Experimentally, PdTe (P63/mmc) has a volume of 21.17 Å³/atom (diffraction). Within PBEsol, hexagonal PdTe is found to have an average volume per atom of 21 A^3/atom.
Within PBEsol, a (010) film of ZrTaC2 (about 9 Å thick, with Mo for the outermost Ta) is found to have an electronic DOS in a window of about ±0.2 eV centered on the Fermi energy of 0.331 states/eV per atom.
Within SevenNet-l3i5 (machine-learned potential), copper incorporated on the magnesium sublattice in Fe$_2$Mg (Fd$\bar{3}$m) (1 out of 8) is found to have a ΔE$_{sub}$ of 0.2 eV.
Within HISS, a 2D sheet of RhBiBr$_6$ (C2) (1 layer thick) is found to have a calculated direct band gap of 3.312 eV and an orientationally averaged effective hole mass (harmonic average) of 5.489 m₀.